First-principles data

When K2HfTeO6 [No. 225] ([001] axis strained by +2.4%, remaining dimensions unchanged) is calculated with r2SCAN meta-GGA, the energy relative to the unstrained cell is 8.156 meV/atom and the uniaxial stress, positive in tension is 8.095 GPa.
When MgIrZn [No. 38] is calculated with r2SCAN+SOC, the density of states within about 0.2 eV of the Fermi level is 0.262 states/eV per atom.
When Ga4SiO8 [No. 12] ((001)-plane biaxial strain: +4.5%, cell clamped out of plane) is calculated with HSE06 hybrid DFT, the theoretical band gap is 3.7 eV.
When Mg2Hf2GeO8 [No. 5] is calculated with GGA-PBEsol, the formation energy is -2.8 eV/atom.
When CoRh2Ir [No. 119] is calculated with r2SCAN meta-GGA, the density of states within about 0.2 eV of the Fermi level is 0.794 states/eV per atom, the mean Fermi velocity is 4.349 10⁵ m/s, the spin polarisation near the Fermi level is -19.26 % and the largest spin moment on one atom is 2.152 μB.
We ran GFN1-xTB (tight binding) on ordered GaP0.4As0.6 [No. 5] and found that its bulk modulus is 61 GPa.
When Ba2Au [No. 166] is calculated with HSEsol, the theoretical band gap is 0.0 eV.
We ran DFT-LDA on ordered SrS0.5Te0.5 [No. 160] and found that its volume is 30 Å³/atom.
When epsilon-TaN [No. 189] (+1.6% equibiaxial strain in (0001)) is calculated with r2SCAN meta-GGA (remark: without LO-TO splitting), the highest zone-center phonon frequency is 655 cm-1.
When SrCoS2O8 [No. 12] is calculated with HSE06 hybrid DFT, the volume is 13 Å³/atom.
When TiNiCo5 [P4/mmm] is calculated with GGA-PBEsol, the elastic constant C13 is 171.2 GPa, the elastic constant C33 is 203.2 GPa, the elastic constant C44 is 89.00 GPa, the largest spin moment on one atom is 1.545 μB and the Poisson's ratio (Hill average) is 0.382.
We ran rVV10 on SiF4 [No. 217] (at p = 8 GPa) (remark: without LO-TO splitting) and found that its highest zone-center phonon frequency is 938 cm-1.
We ran GGA-PBEsol on MnInNO [No. 26] (in the MgInNO lattice) and found that its density of states within about 0.2 eV of the Fermi level is 0.172 states/eV per atom, its spin polarisation near the Fermi level is 61.69 % and its largest spin moment on one atom is 3.869 μB.
We ran DFT-LDA on VSi2 [No. 225] (remark: doubtful: it includes the strain energy of another functional's geometry) and found that its energy relative to the P6422 structure is 775.0 meV/atom.
Measurements on unstrained InS (orthorhombic, Pnnm) find a smallest direct gap of 2.58 eV (single crystal, 10 K, optical absorption). We ran r2SCAN meta-GGA on InS [No. 58] (-0.5% equibiaxial strain in (100)) and found that its theoretical smallest direct gap is 2.155 eV.
When BiSb5WO12 [P1] is calculated with DSH, the theoretical band gap is 4.2 eV.